DFT results

## Hf2Y3N5 (C2/m)
r2SCAN results
specific surface energy of the easiest face in its most favourable termination: 1.34 J m⁻²
work function of the most stable termination of the lowest-energy surface: 1.54 eV

## (011) SnMg22Te24 surface (P1)
r2SCAN+rVV10 results
remark: may be polar
surface energy σ: 0.47 J m⁻²

## KIn(CO3)(OH)2 (Cmcm)
r2SCAN+rVV10 results
magnetization M: 0.00 Bohr magnetons per atom

## V7Cu12Rb8Cs4SbO32 (R3m)
HSE06 results
calculated energy gap: 3.32 eV

## V8Bi7BaO32 (P1)
r2SCAN results
mass density: 6.39 g/cm3
E_compound − E_competing phases: 36 meV per atom
cohesive energy E_c: 5.21 eV atom⁻¹

## ZrTmKSe4 (P2_1/c)
r2SCAN+rVV10 results
compression modulus: 53 GPa

## Ru2Ni13Y3 (Cmmm)
r2SCAN results
magnetization M: 0.42 Bohr magnetons per atom

## Co2HfSi2 (P4/nmm)
r2SCAN results
compression modulus: 208 GPa

## Al7AgEr8O24 (P-1)
r2SCAN0 results
remark: 4f moments left out; the magnetic order is undecided
maximum on-site magnetic moment: 0.91 μ_B
magnetic polarization J: 0.06 T

## Tl4SiCS6 (P-1)
r2SCAN+rVV10 results
compression modulus: 19 GPa

## ordered Cd0.2Zn0.8Te (P3m1), point defect Li_Zn
r2SCAN+rVV10, against HSE06's band edges results
depth of the defect's deepest level from the nearer band edge: 0.19 eV
E_C − E_D: 1.82 eV
energy of the defect's acceptor level (E_VBM = 0): 0.19 eV

## (100) cubic antiperovskite AuCa3N surface
RPBE results
H adsorption energy (RPBE): -0.82 eV
N adsorption energy (RPBE): -0.52 eV
difference in energy of adsorption (H minus N) at the GGA-RPBE level: -0.30 eV

## RhZn2Ga (Cmme), (010) surface
r2SCAN+rVV10 results
surface energy σ: 1.59 J m⁻²

## Ag2BaO2 (I4_1/amd)
r2SCAN+rVV10 results
calculated smallest direct band-gap energy E_g,dir: 2.15 eV

## ordered K0.5Na0.5NbTe2 (P-3m1)
the study of doping limits (r2SCAN+rVV10, against HSE06's band edges) results
n-type doping limit below the conduction band minimum: 1.66 eV
lowest Fermi level attainable by p-type doping, referenced to the VBM: -1.96 eV

## silicon carbide (SiC) (P4_2/mnm)
HSE06 results
formation enthalpy: -0.19 eV atom⁻¹
observed: SiC (F-43m): formation enthalpy = -73.1 kJ/mol (give or take 0.033, at 298 K)